{"compound": "AgCuFr2S4Ti", "space_group": "#21", "system": "+2% uniaxial strain along [010]", "method": "DFT (PBEsol)", "remark": "without LO-TO splitting", "highest optical phonon frequency at Γ [cm-1]": 419}
{"compound": "FeCo3", "space_group": "R-3m", "method": "r2SCAN meta-GGA", "lowest optical-branch frequency at the BZ center (negative for an imaginary mode) [cm-1]": 73.54}
{"compound": "MgZnSn2P3Sb", "space_group": "P1", "method": "r2SCAN meta-GGA", "reciprocal of the direction-averaged inverse hole effective mass [m_e]": 0.184, "maximum phonon frequency at Γ (simulation cell) [cm-1]": 363.5, "ΔE_mix vs. C2 Zn2Sn2P3Sb and C2 Mg2Sn2P3Sb [meV atom⁻¹]": 7.951}
{"compound": "In2Te2Zn3", "space_group": "#166", "method": "HSE06 hybrid DFT", "D(E) averaged from about 0.2 eV below to about 0.2 eV above EF [states/eV per atom]": 0.390}
{"compound": "AgRbS4Sc2", "space_group": "#187", "method": "PET-OMAD-S (machine-learned potential)", "heat of formation [eV/atom]": -1.5}
{"compound": "GaN6Y5", "space_group": "#10", "method": "DFT (PBEsol)", "electron band mass [m_e]": 0.18}
{"compound": "AlB2-type B2Mg", "lab value": "volume 9.68 Å³/atom (diffraction)", "method": "r2SCAN meta-GGA", "mean atomic volume [Å3/atom]": 10}
{"compound": "MnSb2", "space_group": "I4/mcm", "method": "HISS", "calculated E_gap [eV]": 0.0}
{"compound": "Co3CrNi", "space_group": "#8", "method": "mBEEF", "net spin moment [Bohr magnetons per atom]": 1.6}
{"compound": "Al4TaTi2", "space_group": "#139", "method": "HSE06 hybrid DFT", "heat of formation [eV/atom]": -0.3}
{"compound": "wurtzite MgTe", "space_group": "P63mc", "lab value": "band gap 3.49 eV (β, wurtzite, direct)", "method": "evGW@r²SCAN", "calculated E_gap [eV]": 4.0}
{"compound": "MgOSc3", "space_group": "#221", "system": "on the lattice of Sc3ZnO", "method": "r2SCAN meta-GGA", "λe-ph": 0.192, "average distance an electron travels between collisions at room temperature [nm]": 9.534}
{"compound": "η-AuSn4", "space_group": "#68", "system": "+1.6% biaxial strain in the (001) plane", "method": "TM", "D(E) averaged from about 0.2 eV below to about 0.2 eV above EF [states/eV per atom]": 0.451, "E_strain [meV atom⁻¹]": 2.796, "mean in-plane stress σ∥ (positive = tensile) [GPa]": 1.316}
{"compound": "NiAs-type TiSe", "space_group": "P63/mmc", "method": "vdW-DF3-opt1", "D(E) averaged from about 0.2 eV below to about 0.2 eV above EF [states/eV per atom]": 0.593, "mean magnitude of the group velocity on the Fermi surface [10⁵ m/s]": 2.425}
{"compound": "CaGa3Al", "space_group": "I4mm", "method": "WC", "D(E) averaged from about 0.2 eV below to about 0.2 eV above EF [states/eV per atom]": 0.202}
{"compound": "CHf2Zr2", "space_group": "#123", "method": "SCAN", "remark": "doubtful", "D(E) averaged from about 0.2 eV below to about 0.2 eV above EF [states/eV per atom]": 1.106}